## Sn9Li2Rb3 [Immm, #71]
r²SCAN results
shear modulus: 15 GPa
Young's modulus (Y): 38 GPa

## Y4SeS5 [C2/m, #12]
r²SCAN results
shear modulus: 26 GPa
Young's modulus (Y): 65 GPa

## calcium dihydrogen arsenate [P-1, #2]
r2SCAN+rVV10 results
cell volume per atom: 11 Å3/atom
lab value: volume 10.99 Å³/atom (diffraction)

## Zn4Cu4Sr3(310) slab [Immm, #71]
r²SCAN results
vacuum work function: 2.7 eV

## Ag4Pd6Mg5Si16(100) slab [F-43m, #216]
r²SCAN results
E_surf: 0.9 J/m^2

## Ba2TeI2 [R-3m]
HSE06 with spin-orbit coupling results
E_inv (HSE06, negative for inverted bands): 3.46 eV
HSE06+SOC band gap: 3.04 eV
topological energy gap from the HSE06 hybrid functional: 0.00 eV

## GdCrF6 [R-3]
r2SCAN+U results
net magnetization: 0.5 μB/atom

## CdZr3O [Cmcm, #63]
r²SCAN results
shear modulus: 70 GPa
Young's modulus (Y): 178 GPa

## CdHgTeS [I212121, #24]
r2SCAN+rVV10 results
B0: 51 GPa

## copper arsenate [P-1, #2]
r2SCAN+U results
B0: 75 GPa

## KEuIrH6 [F-43m]
r²SCAN results
attenuation length at a wavelength of 30.4 nm from time-dependent DFT: 25.8 nm
attenuation length at a wavelength of 58.4 nm from time-dependent DFT: 12.1 nm
reflectance at a wavelength of 30.4 nm from time-dependent density functional theory: 0.80 %
reflectance at a wavelength of 58.4 nm from time-dependent density functional theory: 3.46 %

## Sn2AgTh [I4/mmm, #139]
r²SCAN results
cell volume per atom: 25 Å3/atom

## Al2Ti4CN [P-3m1, #164]
r²SCAN results
r2SCAN square-wire resistivity ρ (w = 8 nm, T = 300 K, any SOC correction included): 43.5 uOhm cm
Drude momentum relaxation time of electrons at 300 K in r2SCAN, with any spin-orbit coupling correction included: 14.0 fs
electron-phonon resistivity at 77 K in the Ziman approximation: 1.86 uOhm cm
Drude plasma frequency from r2SCAN, SOC-corrected where applicable: 3.34 eV
temperature coefficient of the phonon-limited resistivity at 300 K (r2SCAN, with any spin-orbit correction): 0.445 % per K
resistivity anisotropy ρ_max/ρ_min (r2SCAN, with any spin-orbit correction): 1.88

## lead metaniobate [C2/c, #15]
r²SCAN results
electronic dielectric permittivity εel (r2SCAN meta-GGA): 5.79

## GeMoO4 [C2/m, #12]
HSE06 results
computed band gap: 1.3 eV

## LiBiSiO4 [Pnma]
HSE06 results
computed minimum direct band gap: 5.00 eV
computed energy gap including spin-orbit interaction: 4.10 eV
ρ: 5.81 g/cc

## Ag3PSe4 [Pmn21, #31]
r2SCAN, of the electrons alone, at long wavelengths results
optical birefringence: 0.054
real part of the refractive index: 2.863

## TaCa3N3 [Cmcm, #63]
r²SCAN results
net magnetization: 0.0 μB/atom

## Nb4GaC2 [P63/mmc], (10-10) surface
r²SCAN results
vacuum work function: 4.2 eV

## Zn2Au4Pa3 [C2/m, #12]
r2SCAN+rVV10 results
B0: 127 GPa

## Sc2Ni2Sn [P4/mbm]
Meep, on r2SCAN results
WGP ER (λ = 193 nm): 14.5 dB
optical transmission through the wire-grid polarizer (WGP) at 193 nm: 28 %

## CuY5Te4 [I4/m, #87]
r²SCAN results
net magnetization: 0.0 μB/atom

## InNbHf2 [P4/mmm, #123]
r2SCAN+rVV10, from the optical spectrum results
Drude plasma frequency: 4.61 eV

## rhombohedral bismuth ferrite, temperature: 300
HSE06 results
4ph share of the total scattering rate of heat-carrying phonons at 300 K (HSE06 phonon BTE): 17.9 %
MFP below which phonons contribute 50% of κ_lat at 300 K (HSE06, BTE): 35.1 nm